Crystal, Space group, Case, Functional, Remark, Result, lab value
Sr2AlIn3, Cm, -, MACE-MPA-0 (machine-learned potential), -, "modulus of rigidity (Hill average) 21.22 GPa; Hill Young's modulus E_H 53.04 GPa; isotropic Poisson ratio (VRH) 0.250; speed of sound (longitudinal, polycrystalline) 3.482 km/s; speed of sound (shear waves, polycrystal) 2.011 km/s; θ_D from elastic constants 216.8 K", -
Sc2Mn3RuSi4, C222, -, PBEsol+DMFT, -, long-time d-shell moment in the paramagnet (maximum over sites) 2.562 μB; max. instantaneous d moment 2.953 μB, -
Nb4Si3GeSe4, I-42m, -, DFT (r2SCAN), doubtful: it includes the strain energy of another functional's geometry, mixing enthalpy with respect to P4/nmm NbSiSe and P4/nmm NbGeSe -4.500 meV atom⁻¹, -
Ru5Ge2Si3, P4/mmm, -, DFT (r2SCAN), -, phonon resistivity ρ_ph perpendicular to c at T = 300 K 5.137 μΩ·cm; 300 K lattice-scattering resistivity along c 6.319 μΩ·cm; electron-phonon interaction constant lambda 0.184; electron mean free path (EMFP) at 300 K 32.63 nm, -
SnPt2Se6, P-3m1, (0001)-plane biaxial strain: +0.5%, HSE06+D3(BJ), -, calculated E_gap 0.00 eV, -
Mg2CdHgSe4, Pm, -, hybrid DFT (HSE06), -, cell volume per atom 29.2 Å^3/atom, -
Ba2CrSbSO5, I4mm, -, hybrid DFT (HSE06), -, heat of formation -1.96 eV atom⁻¹, -
Na3AlAsP, C2/m, -, r2SCAN+D3(BJ)-ATM, -, ⟨ε_∞⟩ 6.050; n_∞ (orientational average) 2.460, -
marcasite-type RuN2, -, under uniaxial strain of +3% in the [001] direction, DFT (r2SCAN), -, a-axis lattice constant 4.024 angstrom; lattice parameter b 4.884 angstrom; c 2.792 angstrom; D_calc 7.814 g/cm3; mean nearest-neighbour (NN) spacing 1.573 angstrom; shortest center-to-vertex distance in the N coordination polyhedron 1.329 angstrom, "RuN2 (Pnnm): a = 4.073, b = 4.888, c = 2.707 Å (on the paper's own axes)"
Ba3Ta2O8, R-3m, -, MACE-MPA-0 (machine-learned potential), -, cell volume per atom 18.4 Å^3/atom, -
B2NP, R3m, -, TPSS, doubtful: the gap is so narrow that the bands may be inverted, orientationally averaged effective hole mass (harmonic average) 0.300 m_0, -
Na2ZnSiS2Se2, Fmm2, -, hybrid DFT (HSE06), -, calculated lowest direct bandgap 2.580 eV, -
AgInTe2, I-42m, +0.5% biaxial strain in the (110) plane, GLLB-SC, -, calculated lowest direct bandgap 1.801 eV, "unstrained AgInTe2 (I-42d): smallest direct gap 1.12 eV (300 K, absorption)"
PbCO2Cl, C2/m, "(010) in-plane biaxial strain of +2%, no out-of-plane cell relaxation", SCAN, -, calculated E_gap 3.34 eV, -
NbW, Cmmm, under 10 GPa, LAK, -, calculated E_gap 0.00 eV, -
SrAlInSnO6, R3, -, DFT (LDA), -, heat of formation -2.56 eV atom⁻¹, -